{"formula": "Li2MgFeF6", "sg": "P1", "xc": "r2SCAN+U", "Fe magnetic moment [Bohr magnetons]": 3.44}
{"formula": "FrNa4Hg3F12", "sg": "Im-3, No. 204", "xc": "r²SCAN", "Hg magnetic moment [Bohr magnetons]": 0.11, "F magnetic moment [Bohr magnetons]": 0.06}
{"formula": "InMoO4", "sg": "P21/c", "xc": "r2SCAN+U", "Mo magnetic moment [Bohr magnetons]": 0.53}
{"formula": "Tl3CeAc2Se6", "sg": "C2/m, No. 12", "xc": "r2SCAN+rVV10", "Ce magnetic moment [Bohr magnetons]": 1.02}
{"formula": "Ni2MnF6", "sg": "P-31m, No. 162", "xc": "r2SCAN+U", "Ni magnetic moment [Bohr magnetons]": -1.74, "Mn magnetic moment [Bohr magnetons]": 4.29, "F magnetic moment [Bohr magnetons]": -0.04}
{"formula": "Fe2Pd2Pt", "sg": "Immm, No. 71", "xc": "r²SCAN", "Fe magnetic moment [Bohr magnetons]": 3.37, "Pd magnetic moment [Bohr magnetons]": 0.33, "Pt magnetic moment [Bohr magnetons]": 0.43}
{"formula": "VFe3Co2", "sg": "C2/m, No. 12", "xc": "r²SCAN", "V magnetic moment [Bohr magnetons]": -0.71}
{"formula": "Ti3TaMn4", "sg": "Pmmm", "xc": "r²SCAN", "Ta magnetic moment [Bohr magnetons]": -0.28}
{"formula": "KLiPuBr5", "sg": "C2/c, No. 15", "xc": "r2SCAN+U", "Pu magnetic moment [Bohr magnetons]": 4.81}
{"formula": "Fe7Ni2", "sg": "P-3m1, No. 164", "xc": "r²SCAN", "Ni magnetic moment [Bohr magnetons]": 1.07}
{"formula": "MnZr6Cl15", "sg": "Im-3m, No. 229", "xc": "r2SCAN+rVV10", "Mn magnetic moment [Bohr magnetons]": -0.23}
{"formula": "YbPt(CO3)2", "sg": "P-1, No. 2", "xc": "r²SCAN", "Yb magnetic moment [Bohr magnetons]": 0.29, "Pt magnetic moment [Bohr magnetons]": -0.17}
{"formula": "Eu2NiH6", "sg": "I4/mmm, No. 139", "xc": "r²SCAN", "Eu magnetic moment [Bohr magnetons]": 6.50, "Ni magnetic moment [Bohr magnetons]": 0.15}
{"formula": "YbMn4Cm3O12", "sg": "Pm, No. 6", "xc": "r2SCAN+U", "Yb magnetic moment [Bohr magnetons]": 0.78}
{"formula": "Sr2LaIrO6", "sg": "R-3, No. 148", "xc": "r²SCAN", "Ir magnetic moment [Bohr magnetons]": 0.89, "O magnetic moment [Bohr magnetons]": 0.11}
{"formula": "MnNi5Sb", "sg": "P4/mmm, No. 123", "xc": "r²SCAN", "Mn magnetic moment [Bohr magnetons]": 3.60, "Sb magnetic moment [Bohr magnetons]": -0.04}
{"formula": "LiTi2Br8", "sg": "C2/m, No. 12", "xc": "r2SCAN+U+rVV10", "Ti magnetic moment [Bohr magnetons]": 0.48}
{"formula": "K3Cr2VSe6", "sg": "C2/m", "xc": "r²SCAN", "Cr magnetic moment [Bohr magnetons]": 3.01, "V magnetic moment [Bohr magnetons]": 1.89}
{"formula": "KCo2PdCl8", "sg": "P-1, No. 2", "xc": "r2SCAN+U+rVV10", "Co magnetic moment [Bohr magnetons]": 2.53, "Pd magnetic moment [Bohr magnetons]": -0.52}
{"formula": "NbRuAs", "sg": "P-62m", "xc": "r²SCAN", "Nb magnetic moment [Bohr magnetons]": 0.23, "Ru magnetic moment [Bohr magnetons]": 0.14}
{"formula": "ThNpS2", "sg": "R-3m", "xc": "r²SCAN", "Th magnetic moment [Bohr magnetons]": -0.03, "Np magnetic moment [Bohr magnetons]": 3.62}
{"formula": "MnAu5Zn6", "sg": "Immm, No. 71", "xc": "r²SCAN", "Mn magnetic moment [Bohr magnetons]": 4.08}
{"formula": "Li2NiMn3O8", "sg": "P4332, No. 212", "xc": "r2SCAN+U", "Ni magnetic moment [Bohr magnetons]": -1.65, "Mn magnetic moment [Bohr magnetons]": 2.63, "experimental value": "ordered moment 1.6 μB (for Ni, at 5 K, by neutron diffraction, on a powder), ordered moment 2.8 μB (for Mn, at 5 K, by neutron diffraction, on a powder)"}
{"formula": "BaNiRuP2", "sg": "I-4m2, No. 119", "xc": "r²SCAN", "Ni magnetic moment [Bohr magnetons]": 0.27, "Ru magnetic moment [Bohr magnetons]": 0.19}